Simulation summary

Ba₄MgO₁₅Zr₅ (space group Cmmm, no. 65) by BLYP -> theoretical band gap 2.9 eV
CrGe₂MoS₂ (space group P2/m, no. 10), +3% biaxial strain in the (001) plane by GGA-PBE -> theoretical band gap 0.0 eV
spinel cadmium thiochromite by HSE -> theoretical band gap 2.0 eV [experimental value: optical gap 1.57 eV (spinel, absorption edge)]
2H-CuAlO2 (space group P63/mmc), +2.4% biaxial strain in the (0001) plane, other dimensions held by GW (G₀W₀@PBE) -> theoretical band gap 3.1 eV
Ge₈SSe₄Te₃ (space group Pm, no. 6), +1.5% uniaxial strain along [010] by r²SCAN -> theoretical band gap 0.6 eV
Bi₅Hf₃La (space group P6̄2m, no. 189) by RPBE -> theoretical band gap 0.0 eV
MoS₈Sn₂W (space group Pmm2, no. 25) by r²SCAN -> theoretical band gap 0.0 eV
MoSSe (space group P63mc), +2.25% biaxial strain in the (0001) plane, other dimensions held by HSE06@PBE -> theoretical band gap 1.1 eV [experimental value: MoSSe (P3m1): optical gap 1.68 eV (film, 1 layer, photoluminescence)]
wurtzite gallium(III) antimonide (space group P6₃mc, no. 186) by HSE06@PBE -> theoretical band gap 0.7 eV [experimental value: GaSb (P63mc): band gap 0.84 eV (nanostructure, monochromated valence EELS onset)]
Al₃Ga₂In₃P₈ (space group Cm, no. 8) by PBE0@PBE -> theoretical band gap 2.7 eV
Mo₂Se₇TeW₂ (space group P3m1, no. 156) by HSE -> theoretical band gap 1.1 eV
SnSi2CGe2 (space group Imm2), +2.4% uniaxial strain along [010] by LDA -> theoretical band gap 0.0 eV
copper monoxide (CuO) (space group P4₂/mmc, no. 131), +2% uniaxial strain along [100], other dimensions held by GGA-PBE -> theoretical band gap 0.0 eV
Ca₆GeO₂Si (space group Imm2, no. 44) by GGA-PBEsol (remark: doubtful: the gap is so narrow that the bands may be crossed or inverted) -> theoretical band gap 0.1 eV [experimental value: Ca6GeO2Si (alloy, Pnma): band gap 0.84 eV (diffuse reflectance)]
Ge₂Sc₂Te₅ (space group P3̄m1, no. 164), -0.5% biaxial strain in the (11-20) plane by HSE -> theoretical band gap 1.1 eV
CrO₃V (space group R3c, no. 161), +4.5% shear strain between [1-100] and [11-20] by GGA-PBEsol -> theoretical band gap 0.0 eV
MoSe₃TeW (space group P3m1, no. 156), -3.6% biaxial strain in the (0001) plane by HSE06@PBE -> theoretical band gap 1.1 eV
ZrSiO4 (space group Cmmm) by PBE0 -> theoretical band gap 3.8 eV [experimental value: ZrSiO4 (amorphous): band gap 6.0 eV]
GaAl2N3 (space group Cm), Cm order with 50% unlike pairs by HSE06@PBE -> theoretical band gap 4.7 eV [experimental value: GaAl2N3 (alloy, P63mc): band gap 4.87 eV (film, optical transmittance and reflectance)]
AlIn₂O₆Sc (space group I4/m, no. 87), at 4 GPa by LDA -> theoretical band gap 0.6 eV
Al₂CS (space group P3m1, no. 156) by HSE -> theoretical band gap 2.6 eV
palladium(II) selenate (PdSeO₄) (space group C2/c, no. 15), +1.2% shear strain between [100] and [010] by SCAN -> theoretical band gap 1.7 eV
cinnabar-type mercury(II) selenide, -1% biaxial strain in the (0001) plane by r2SCAN+D3(BJ) -> theoretical band gap 0.8 eV [experimental value: unstrained HgSe (F-43m): band gap 0.0 eV (zero-gap material)]
Ru2CoNiSi8 (space group Cm), +2% uniaxial strain along [010] by GGA-PBEsol -> theoretical band gap 0.0 eV